In the lab, UO3 (P21) shows a band gap of 2.17 eV (experimental value quoted from Idriss). Calculations on beta-uranium(VI) oxide (P2_1, #4) with HSE06 yield a calculated bandgap of 3.36 eV.
When LaB6 (Pm-3m) is measured, the formation enthalpy is -400 kJ/mol (cubic hexaboride). With vdW-DF-cx, we obtain for lanthanum hexaboride (Pm-3m, #221) a formation energy of -0.57 eV atom⁻¹.
In experiments on ZnSe (F-43m), the C44 is 40.6 GPa (zinc blende). With PBE0, we obtain for zinc selenide a stiffness matrix element C33 of 87.6 GPa, a stiffness matrix element C44 of 40.4 GPa and a stiffness matrix element C66 of 40.4 GPa.
In the lab, CeO2 (Fm-3m) shows a bulk modulus of 220 GPa (powder, high-pressure synchrotron X-ray diffraction). Calculations on ceria (cerium dioxide) with revPBE+D3 yield a bulk elastic modulus of 177 GPa.
In experiments on GaAs (F-43m), the band gap is 1.42 eV (sphalerite, 298 K). With an optimally tuned hybrid with spin-orbit coupling, we obtain for zinc-blende GaAs (F-43m) (on the r2SCAN structure) a calculated bandgap of 1.25 eV.
Experiment gives NaBiO3 (R-3) a volume of 14.30 Å³/atom (diffraction). Calculations on ilmenite-type sodium bismuthate with revPBE yield a V/N of 15.7 Å3/atom.
In the lab, Be (P63/mmc) shows a volume of 8.11 Å³/atom (diffraction). Calculations on beryllium (P6_3/mmc, #194) with HSEsol yield a V/N of 7.8 Å3/atom.
In the lab, Ir2Nd (Fd-3m) shows a formation enthalpy of -202.8 kJ/mol, or -0.7006 eV/atom (powder, direct synthesis calorimetry). Calculations on Ir2Nd (Fd-3m, #227) with BEEF-vdW yield a formation energy of -0.71 eV atom⁻¹.
Measurements on PtSe2 (1T, P-3m1) find a band gap of 0.62 eV (film, bilayer, scanning tunneling spectroscopy). With r²SCAN0, we obtain for platinum diselenide (P-3m1, #164) (remark: it relaxed far from the starting structure) a calculated bandgap of 1.88 eV.
Experiment gives BaTiO3 (P4mm) a smallest direct gap of 3.05 eV (298 K, optical absorption). Calculations on tetragonal BTO (P4mm, #99) with revTPSS yield a calculated minimum direct energy gap of 2.27 eV.
Calculations on CdEuGeS4 (Ama2, #40) with HSEsol yield a local spin moment on Eu of 6.90 μB.
As measured, FeGa3 (P42/mnm) has a volume of 16.12 Å³/atom (diffraction). Calculations on FeGa3 (P42/mnm) with rev-vdW-DF2 yield a V/N of 15.9 Å3/atom.
Experimentally, BeI2 (I41/acd) has a = 12.19, c = 21.325 Å (diffraction). With vdW-DF3-opt2, we obtain for beryllium iodide (I4_1/acd, #142) an a-axis lattice constant of 11.934 angstrom and a cell length c of 21.581 angstrom.
In the lab, Mo2N (I41/amd) shows a volume of 11.76 Å³/atom (diffraction). Calculations on tetragonal dimolybdenum nitride with PBE0 yield a V/N of 11.7 Å3/atom.
In experiments on Au (Fm-3m), the C44 is 42 GPa (fcc). Calculations on gold with LDA yield a stiffness matrix element C33 of 214 GPa, a stiffness matrix element C44 of 36.9 GPa and a stiffness matrix element C66 of 36.9 GPa.
With vdW-DF2, we obtain for CrVO4-type indium vanadate a stiffness matrix element C33 of 126 GPa, a stiffness matrix element C44 of 41.8 GPa and a stiffness matrix element C66 of 32.6 GPa.
Experiment gives LiCl (Fm-3m) a = 5.13 Å (cF8). With vdW-DF2, we obtain for B1 lithium chloride an a-axis lattice constant of 5.199 angstrom.
As measured, In2Ag2GeSe6 (Cc) has a = 12.692, b = 7.492, c = 12.644 Å (on the paper's own axes). Calculations on In2Ag2GeSe6 (Cc, #9) with HSE06 yield an a-axis lattice constant of 12.950 angstrom, a cell parameter along the b axis of 7.630 angstrom, a cell length c of 12.886 angstrom and an interaxial angle β of 109.09 degrees.
In experiments on RuGe (P213), a = 4.85 Å (cubic). With PBEsol, we obtain for FeSi-type RuGe an a-axis lattice constant of 4.832 angstrom.
With vdW-DF-cx, we obtain for rhombohedral B4C (R-3m) a V/N of 7.4 Å3/atom.
Measurements on ZnSnP2 (I-42d) find a bulk modulus of 69.4 GPa (chalcopyrite, 298 K). Calculations on chalcopyrite ZnSnP2 (I-42d) with r²SCAN+D3 yield a bulk elastic modulus of 76 GPa.
In experiments on Os2CsO6 (Fd-3m), the Debye temperature is 232 K (β-pyrochlore). With LAK, we obtain for beta-pyrochlore Os2CsO6 a longitudinal sound speed of 5.79 km/s, a transverse elastic wave velocity of 3.36 km/s and a T_Debye of 451 K.
Experimentally, Ag2Y (I4/mmm) has a = 3.701, c = 9.201 Å (MoSi2 type). Calculations on Ag2Y (I4/mmm, #139) with vdW-DF-cx yield an a-axis lattice constant of 3.682 angstrom and a cell length c of 9.123 angstrom.
Calculations on NbRh3 (Pm-3m) with BLYP yield a shear modulus of a randomly oriented polycrystal of 123 GPa, a Young's modulus of a randomly oriented polycrystal of 312 GPa, an aggregate Poisson's ratio of 0.263, a stiffness matrix element C11 of 346 GPa, a stiffness matrix element C12 of 156 GPa and a stiffness matrix element C13 of 156 GPa.
As measured, MgF2 (P42/mnm) has a band gap of 12.0 eV. With G0W0@r²SCAN, we obtain for tetragonal magnesium fluoride (structure relaxed at the r²SCAN level) a calculated bandgap of 12.57 eV.
Calculations on iron phosphorus trisulfide (C2/m, #12) with LDA (remark: the same as without the splitting, since it is a metal in LDA) yield an ω_max(Γ) with LO-TO splitting of 476 1/cm.
As measured, Y3Fe5O12 (Ia-3d) has a = 12.376 Å. With r²SCANh, we obtain for YIG (Ia-3d, #230) an a-axis lattice constant of 12.345 angstrom.
With vdW-DF2, we obtain for NbSe3 (P21/m) an a-axis lattice constant of 10.540 angstrom, a cell parameter along the b axis of 3.628 angstrom, a cell length c of 16.342 angstrom and an interaxial angle β of 107.43 degrees.
Calculations on Cr3Si-type triniobium aluminide with BLYP yield a local spin moment on Nb of 0.00 μB.
As measured, Cr5TlSe8 (C2/m) has a volume of 20.76 Å³/atom (diffraction). With AM05, we obtain for pseudo-hollandite Cr5TlSe8 a V/N of 19.8 Å3/atom.
In experiments on YN (Fm-3m), a = 4.877 Å (NaCl type, 296 K). With SCAN, we obtain for B1 yttrium nitride an a-axis lattice constant of 4.887 angstrom.
Calculations on C15 ZrCr2 (Fd-3m) with r²SCAN+rVV10 (remark: in its own antiferromagnetic order) yield a total magnetic moment per atom of 0.00 μB/atom.